Simulation summary

[PBEsol] YSi3 (I4/mmm), vanadium substitutional on Y (site 2 of 2), substitution level 1/8 (remark: doubtful): M_tot per cell = 1.752 μ_B
[PBEsol] Sr2AgGa3 (Fmmm), Si substitutional on Ga (site 1 of 2), substitution level 1/18: density of electronic states g(E) within roughly 0.4 eV on either side of the Fermi level = 0.556 states/eV per atom
[PBEsol] WPt9In2 (P4/mmm), Co substitutional on Pt (site 3 of 4), substitution level 1/18: density of electronic states g(E) within roughly 0.4 eV on either side of the Fermi level = 0.610 states/eV per atom, near-EF spin polarization = -17.42 %, largest atomic spin magnetic moment = 1.434 μ_B
[r²SCAN+D3(BJ)+SOC] CaPtGe (P213): atomic volume = 22.0 Å³/atom [measured: CaPtGe (Pnma): volume = 19.59 Å³/atom (diffraction)]
[WC] (11-20)-oriented ordered Mg0.5Hg0.5S surface (R-3m), d_slab = 5.9 Å: ionization potential (IP) = 5.20 eV
[PBEsol] TiTa2Mo (Immm), W substituting for Ta, 1 in 18: ΔE_sub = -0.13 eV
[PBEsol+DMFT] CoPtNi2Al4 (I4/mmm), Si substitutional on Al, substitution level 1/16: maximum dynamically screened moment of a d shell in the paramagnetic state = 0.436 μ_B, max. instantaneous d moment = 1.369 μ_B
[MS1] (0 0 1)-oriented CsVS2 surface (C2/c), d_slab = 10.3 Å: electron affinity = 3.30 eV
[PBEsol] (10-10)-oriented Y3ZnGa2 surface (P-3m1), d_slab = 8.6 Å: work function φ = 3.44 eV
[PET-OMat-S (machine-learned potential)] Mn4CoPt3 (Pmmm): atomic volume = 14.4 Å³/atom
[HSE06] SrPbSe2 (R-3m), neutral interstitial O, 28 atoms per supercell: calculated largest gap near EF = 2.064 eV, calculated HOMO-LUMO gap = 2.064 eV
[MACE-MPA-0 (machine-learned potential)] (1 0 0)-oriented LuCuO3 surface (Pnma), d_slab = 12.2 Å: surface energy per unit area = 0.86 J/m2
[r²SCAN+rVV10+SOC] Zn2PN3 (Cmc21), Sb substituting for P, 25% Sb: calculated largest gap near EF = 2.192 eV, calculated HOMO-LUMO gap = 2.192 eV [measured: undoped Zn2PN3 (Cmc21): band gap = 4.2 eV (powder, N K-edge X-ray emission and absorption spectroscopy)]
[WC] LaRu2Ga3 (P6/mmm): density of electronic states g(E) within roughly 0.4 eV on either side of the Fermi level = 0.802 states/eV per atom
[PBEsol] Cs3KAg2Sb2 (Pm): G_VRH = 6.59 GPa, Hill-averaged Young's modulus = 17.42 GPa, polycrystalline Poisson's ratio ν (Hill average) = 0.321, polycrystalline longitudinal elastic wave velocity vl = 2.275 km/s, polycrystalline transverse sound velocity = 1.168 km/s, Debye temperature from elastic constants = 115.3 K
[HSE06] Pd4Pt4SiGe3 (I4mm): calculated energy band gap = 0.00 eV
[PBEsol] (1 1 0)-oriented Zr3Au surface (P4/mmm), d_slab = 9.0 Å: surface energy per unit area = 1.78 J/m2
[r2SCAN] (1 0 0)-oriented Y2Sb surface (I4/mmm), d_slab = 8.7 Å: density of electronic states g(E) within roughly 0.2 eV on either side of the Fermi level = 1.336 states/eV per atom
[vdW-DF-C09] In3Ga3NP4As (P1): calculated energy band gap = 0.28 eV
[PBEsol] Cs2NaVCl6 (Fm-3m), Te substitutional on Cl, dopant: Te, 16.7%: density of electronic states g(E) within roughly 0.4 eV on either side of the Fermi level = 0.299 states/eV per atom, near-EF spin polarization = 98.78 %, M_tot per cell = 1 μ_B, largest atomic spin magnetic moment = 1.333 μ_B
[r2SCAN] AlIn (Pmma): density of electronic states g(E) within roughly 0.4 eV on either side of the Fermi level = 0.421 states/eV per atom, mixing energy relative to Al and In in the P63/mmc structure = 195.6 meV per atom
[PET-OMat-S (machine-learned potential)] Mg4ZrZn5 (P4/mmm): incompressibility = 58 GPa
[SCAN] Cs3K3Te2SSe3 (R3): electron effective mass m* = 0.42 m₀
[PBEsol] Cu2AlGaBr8 (C2): atomic volume = 28.8 Å³/atom
[PBEsol] LiCrGe2O6 (C2/c): largest atomic spin magnetic moment = 2.433 μ_B [measured: LiCrGe2O6 (P21/c): ordered moment = 2.33 μB (for Cr)]
[HSE06] GaAl4PAs4 (Cm), (010) surface, 8.0 Å film: calculated energy band gap = 1.89 eV
[PBEsol] Pd5CuSn2 (Pbam), neutral Sn-on-Pd antisite (site 2 of 3), 32-site supercell, all Δμ = 0 relative to the elemental phases: ΔEf = 1.31 eV
[PET-MAD-S 1.6 (machine-learned potential)] NaBC (P63/mmc), (11-20) surface, 4.2 Å film: surface energy per unit area = 1.83 J/m2
[vdW-DF2] Zr2NbTe6 (C2/m), sheet, 2 layers: work function φ = 5.14 eV
[r²SCAN+rVV10] Ba3MoO6 (C2/m), Lu substituting for Ba (6-fold site), 1 in 12: ΔE_sub = -2.60 eV
[r2SCAN] (10-10)-oriented Cs5CuAs2 surface (R-3m), d_slab = 5.3 Å: ionization potential (IP) = 1.46 eV
[PBEsol] VCoNi3Si7 (Amm2), Sb substitutional on Si (site 3 of 5), substitution level 1/14: ΔE_sub = 1.79 eV